crystal  space group  case  method  average volume per atom [Å³ per atom]  expt.
orthorhombic Na2TiO3  Imm2, orthorhombic  -  hybrid DFT (HSE06)  11.9  -
tetragonal EuZnCl4  I4_1/a, tetragonal  -  r2SCAN+rVV10  24.4  -
rhombohedral MgSb2Te4  R-3m, rhombohedral  -  DFT (r2SCAN)  32.2  -
orthorhombic FrLaO2  Pna2_1, orthorhombic  -  hybrid DFT (HSE06)  28.0  -
LuIr2BeB  P4/mmm  -  DFT (r2SCAN)  14.3  -
hexagonal YbCu5  P6/mmm, hexagonal  -  BEEF-vdW  15.7  volume 14.83 Å³/atom (diffraction)
orthorhombic hydrogen cyanide  Imm2, orthorhombic  -  optB86b-vdW  13.0  -
orthorhombic FrNa2  Imma, orthorhombic  -  DFT (r2SCAN)  62.5  -
orthorhombic TiMoB2  Amm2, orthorhombic  -  DFT (PBE)  10.3  -
triclinic Te2SeO7  P-1, triclinic  -  r2SCAN+D4  15.9  -
cubic MgCu2Ge  Fm-3m, cubic  -  DFT (r2SCAN)  14.0  -
Ti2Ta2S5  R3m  -  r2SCAN+D4  16.4  -
La2Cu2Pb  P4/mbm  -  DFT (r2SCAN)  24.7  -
stephanite (Ag5SbS4)  -  -  DFT (r2SCAN)  21.2  volume 21.06 Å³/atom (diffraction)
trigonal Ni2ZnGe2  P-3m1, trigonal  -  DFT (r2SCAN)  13.7  -
hexagonal rubidium hydride  P6_3/mmc, hexagonal  -  DFT (r2SCAN)  33.0  RbH (Fm-3m): volume 27.50 Å³/atom (diffraction)
rhombohedral ordered PbTe0.5Se0.5  R-3m, rhombohedral  -  HSE06+D3  30.2  -
rhombohedral titanium disulfide  R3m, rhombohedral  without spin polarization  DFT (r2SCAN)  20.3  TiS2 (C2/m): volume 39.12 Å³/atom (diffraction)
tetragonal Li5N2H2Br  I4/mmm, tetragonal  -  DFT (r2SCAN)  11.6  -
monoclinic PbTiSiO5  C2/c, monoclinic  -  DFT (r2SCAN)  12.4  -
monoclinic (NO2)PF6  C2/m, monoclinic  -  optB86b-vdW  11.9  -
rhombohedral InSnBr3  R3c, rhombohedral  -  r2SCAN+rVV10  33.8  -
cubic CeRuH3  Pm-3m, cubic  -  DFT (r2SCAN)  10.4  -
tetragonal PrMgPd2  P4/mmm, tetragonal  -  DFT (r2SCAN)  19.9  -
ε-titanium hydride  I4/mmm, tetragonal  -  DFT (r2SCAN)  7.2  volume 7.25 Å³/atom (diffraction)
triclinic KAu(IO3)4  P1, triclinic  -  DFT (r2SCAN)  16.6  -
Sr3NiGe5  P-62m  -  DFT (PBEsol)  23.3  -
collapsed tetragonal Ca122  I4/mmm, tetragonal  -  DFT (PBEsol)  15.8  -
Ga2S3  Imm2  -  DFT (r2SCAN)  21.9  Ga2S3 (Cc): volume 21.34 Å³/atom (294 K, diffraction)
monoclinic La2O2(C4O4)  C2/m, monoclinic  -  r2SCAN+rVV10  13.2  -
rhombohedral K2SiH3F3  R3m, rhombohedral  -  r2SCAN+rVV10  13.4  -
orthorhombic PtZnSn  Pnma, orthorhombic  -  r2SCAN+rVV10  17.5  -